First-principles data

We ran PBEsol on lacunar spinel Mo4GaSe8 and found that its average volume per atom is 19.9 A^3/atom. In experiments on Mo4GaSe8 (F-43m), the volume is 20.17 Å³/atom (diffraction).
We ran PBE on VGe3 [Pm-3n, No. 223] (+1.5% strain along the [111] axis, no transverse cell relaxation) and found that its magnetic moment per atom is 0.40 μB/atom.
We ran PBE+SOC on a sheet of PbBi2Se4 and found that its ionization potential is 5.84 eV.
When Gd2O2Te [I4/mmm] is calculated with PBE, the largest local magnetic moment (spin contribution) is 6.766 μ_B.
When zinc-blende SiGe [F-43m] is calculated with PBEsol, the K_0 is 81 GPa.
When LiCu5 [P6/mmm, No. 191] is calculated with PET-OMAD-S (machine-learned potential), the average volume per atom is 13.3 A^3/atom.
When MnFe3 [C2/m] (+1.5% uniaxial strain along [001]) is calculated with PBE, the average volume per atom is 11.0 A^3/atom.
When MnIr3 [P6_3/mmc, No. 194] is calculated with PBEsol (remark: not the ground state), the magnetic moment per atom is 0.40 μB/atom.
When epsilon-GaTe is calculated with LDA (remark: doubtful: the gap is so narrow that the bands may be crossed or inverted), the calculated E_gap is 0.10 eV. Measurements on GaTe (C2/m) find a band gap of 1.65 eV (micro-photoluminescence).
When Hf3Ta3Al6C10 [P3m1, No. 156] (P = 10 GPa) is calculated with vdW-DF2, the density of states within about 0.4 eV of the Fermi energy is 0.189 states/eV per atom.
We ran r2SCAN on Li6CSe [P-6m2, No. 187] (P = 6 GPa) and found that its average volume per atom is 11.8 A^3/atom.
When CdCrO4 [I41/amd] is calculated with MACE-MPA-0 (machine-learned potential) (remark: doubtful: the cell is unstable against strain in DFT), the elastic stiffness constant C11 is 126.1 GPa, the elastic stiffness constant C12 is 61.21 GPa, the elastic stiffness constant C13 is 74.28 GPa, the elastic stiffness constant C33 is 145.9 GPa and the elastic stiffness constant C44 is -46.13 GPa.
When YTaO4 [P-4m2, No. 115] (P = 3 GPa) is calculated with revTPSS, the average volume per atom is 11.3 A^3/atom. In experiments on YTaO4 (P2/c) at ambient pressure, the volume is 12.25 Å³/atom (diffraction).
We ran PBE on Nb3Co4Si7 [Cmcm, No. 63] and found that its largest local magnetic moment (spin contribution) is 0.000 μ_B.
When ZnCdSn2O6 [R3, No. 146] (P = 10 GPa) is calculated with LDA, the calculated E_gap is 1.39 eV.
When ordered W0.75Mo0.25O3 [I4mm, No. 107] (+2% strain along the [110] axis, no transverse cell relaxation) is calculated with LDA (remark: doubtful: the gap is so narrow that the bands may be inverted), the directional harmonic mean hole mass ⟨1/m_h*⟩⁻¹ is 1.667 mₑ.
We ran PBE on FeYAsS [P4/nmm, No. 129] and found that its ρ is 5.285 g/cm^3, its ⟨d_NN⟩ is 2.529 angstrom, its lattice parameter a is 4.449 angstrom, its unit-cell parameter c is 7.990 angstrom and its avg. NN distance at the Y site (4 neighbors) is 2.660 angstrom.
When Sr2TiMnO6 [P4/mmm] is calculated with PET-OMat-S (machine-learned potential) (remark: not the ground state), the elastic stiffness constant C44 is 105.0 GPa.
We ran PBE on Pd2Pt3 [I4/mmm, No. 139] (in the unit cell of Pd2Ni3) and found that its calculated E_gap is 0.00 eV.
We ran PET-OMAD-S (machine-learned potential) on ordered Sn0.3125Ge0.4375Si0.25 [P3m1, No. 156] (+1.5% [1-100]/[11-20] shear strain) and found that its energy relative to the unstrained structure is 0.451 meV atom⁻¹ and its shear stress component is 0.388 GPa.
When In2SbBi [P4mm] (at 3 GPa) is calculated with PBE+D3(BJ) (remark: doubtful), the density of states at the Fermi level is 0.328 states/eV per atom and the avg. Fermi velocity v_F is 6.997 10⁵ m/s.
We ran PBEsol+D3 on Pb2ZnI6 [P3m1, No. 156] and found that its conduction-band effective mass is 0.43 mₑ.
We ran LDA on Li2CuAs [Fm-3m, No. 225] (in the unit cell of Li2NaAs) and found that its lowest zone-center optical phonon frequency (negative if imaginary) is -62.44 1/cm.
We ran HSE06@PBE on ordered Hf0.75Zr0.25S2 [P2/m, No. 10] and found that its calculated smallest direct gap is 1.860 eV.
We ran r2SCAN on LiScBi2O7 [C2, No. 5] (remark: doubtful) and found that its directional harmonic mean hole mass ⟨1/m_h*⟩⁻¹ is 2.395 mₑ.
We ran PET-OMat-S (machine-learned potential) on In2GaSb3 [Pm, No. 6] (uniaxial [001] strain of +3%) and found that its energy relative to the unstrained structure is 6.165 meV atom⁻¹ and its stress along the uniaxial loading direction (positive for tension) is 1.939 GPa.
We ran PBE0 on Pt3S2Se4 [C2/m, No. 12] and found that its calculated smallest direct gap is 0.622 eV.
We ran PET-MAD-S 1.6 (machine-learned potential) on LuVN2F2 [P-4m2, No. 115] and found that its lowest zone-center optical phonon frequency (negative if imaginary) is -265.1 1/cm.
We ran PW91 on In2Ga3N5 [R3m] and found that its heat of formation is -0.33 eV atom⁻¹.
We ran TPSS on InN [P-6m2, No. 187] and found that its calculated E_gap is 0.00 eV. Experiment gives InN (P63mc) a band gap of 0.69 eV.
We ran PBE+D3 on Ge4N4OS [Cm] (-2% uniaxial strain along [010]) and found that its calculated smallest direct gap is 2.962 eV.
When Cu2PbPAs [P4mm, No. 99] (P = 8 GPa) is calculated with PET-OMat-S (machine-learned potential), the average volume per atom is 18.9 A^3/atom.